Simulation summary

According to rVV10, C32H16O6 (P21/c) (under 2 GPa pressure) (remark: without LO-TO splitting) has a maximum zone-center phonon frequency (no LO-TO splitting) of 3160 cm-1. Experimentally, MnCo2Si (Fm-3m) has a Debye temperature of 520 K (calorimetric, low-temperature specific heat). According to SevenNet-0 (machine-learned potential), Heusler MnCo2Si (Fm-3m) has a vL (polycrystal) of 5.859 km s⁻¹, a vt (polycrystal) of 2.409 km s⁻¹ and an elastic-constant Debye temperature TD of 363.2 K.